We ran PBEsol on AgAlGeSe4 (I-4) (remark: doubtful) and found that its mean electron mass is 0.16 electron masses.

We ran RS-DDH on beta-InSe (P63/mmc, #194) (+1% uniaxial deformation along [11-20], cell otherwise fixed) and found that its computed band gap is 1.19 eV. When unstrained InSe (P63/mmc) is measured, the band gap is 1.34 eV (12 K, photoluminescence).